Benchmark for K7Pt4(CN)16·6H2O (P-1)

Volume
- calculated, r²SCAN+rVV10: 14.26 Å³/atom
- expt.: 14.99 Å³/atom (diffraction)